When V6IrRh3 (Amm2) is calculated with MACE-MPA-0 (machine-learned potential), the G_VRH is 62.04 GPa, the Hill-averaged Young's modulus is 167.6 GPa, the frequency of the highest optical mode at Γ in the computed cell is 261.0 cm-1, the enthalpy of mixing ΔH_mix from the I4/mmm end members V3Rh2 and V3Ir2 is -5.838 meV per atom, the VRH Poisson's ratio is 0.351 and the longitudinal sound velocity vl (polycrystalline) is 5.250 km s⁻¹.
When BaGeOsO6 (No. 149) is calculated with MACE-MPA-0 (machine-learned potential) (remark: without LO-TO splitting), the highest Γ-point phonon frequency is 683 cm-1.
When SrGeN2 (No. 122) is calculated with PBEsol, the lowest optical phonon frequency at Γ (imaginary shown as negative) is 127.7 cm-1.
When Al3GaB8 (No. 69) is calculated with PBEsol, the volume per atom is 8.7 A^3/atom.
We ran TM on VMoS2Te2 (No. 8) and found that its calculated bandgap energy is 0.00 eV.
As measured, bulk URu2Si2 (I4/mmm) has a band gap of 0 eV (a metal, no gap). When the (100) URu2Si2 surface (No. 139) (t_film = 4.1 Å) is calculated with LDA (remark: not the ground state), the calculated bandgap energy is 0.00 eV.
We ran HSE06+D3(BJ) on a neutral hafnium-site vacancy (V_Hf) (site 2 of 2) in Hf3TaSe8 (No. 164) (relative to the pure elements, supercell of 36 atoms) (remark: doubtful: it includes the strain energy of another functional's geometry) and found that its defect formation enthalpy ΔHf is 9.19 eV.
We ran HSE06 on a neutral tantalum-site vacancy (V_Ta) (site 3 of 3) in ZrTa5Mo6 (No. 12) (relative to the pure elements, supercell of 24 atoms) (remark: doubtful: it includes the strain energy of another functional's geometry) and found that its defect formation enthalpy ΔHf is 5.28 eV.